Calculated properties

Ti3VSi2Ge2 (space group No. 47), at 12 GPa | r2SCAN meta-GGA | lowest zone-centre optic mode frequency (negative when imaginary) 83.85 cm⁻¹
paraelectric LiNbO3 (space group R-3c), at 6 GPa | DFT (PBEsol) | mean atomic volume 10.2 Å3/atom [measured: LiNbO3 (R-3c) at ambient pressure: volume 10.29 Å³/atom (diffraction)]
Ga2AlN3 (space group No. 71), under uniaxial strain of -1% in the [001] direction | r2SCAN meta-GGA | mean atomic volume 9.0 Å3/atom
Pt3PdGeSi3 (space group No. 6) | WC | DOS within ~0.2 eV of E_F 0.245 states/eV per atom
AgLiH2O2 (space group No. 6), at 12 GPa | DFT (PBEsol) | d_max from Li to its first coordination shell 1.880 Å | relative change in volume ΔV/V_0 -18.59 %
Ca2TiMnO6 (space group No. 123) | WC (remark: not the ground state) | density of states at the Fermi energy 0.081 states/eV per atom | spin polarization near the Fermi level 97.65 % | max. atomic spin moment m_s 2.576 μ_B
α-WB (space group No. 141), (001) in-plane biaxial strain of +1.6%, no out-of-plane cell relaxation | DFT (PBEsol) | DOS within ~0.2 eV of E_F 0.309 states/eV per atom | strain energy 12.79 meV per atom | mean in-plane stress σ_∥ (positive = tensile) 12.27 GPa
GaAlO3 (space group Cm), +1% biaxial strain in the (001) plane, other dimensions held | HSE06@PBE | calculated bandgap energy 4.60 eV [measured: GaAlO3 (alloy, R-3c): band gap 6.45 eV (film, XPS energy-loss onset)]
GeH (space group No. 131) | PET-MAD-S 1.6 (machine-learned potential) (remark: doubtful: it relaxed to a cell whose proportions differ from the given one's by over 8%) | mean atomic volume 11.9 Å3/atom
NbN (space group No. 186) | DFT (PBEsol) | mass per unit volume 6.902 g cm⁻³ | mean NN distance 1.970 Å | cell length a 3.155 Å | lattice parameter c 5.969 Å | minimum nearest-neighbour distance for Nb 1.970 Å [measured: NbN (B1 (NaCl), Fm-3m): density 8.43 g/cm³]
cubic perovskite SrVO3 | DFT (PBEsol) | mean atomic volume 11.1 Å3/atom [measured: volume 11.32 Å³/atom (diffraction)]
FeIr3Ni2Si3 (space group No. 156) | rSCAN | calculated bandgap energy 0.00 eV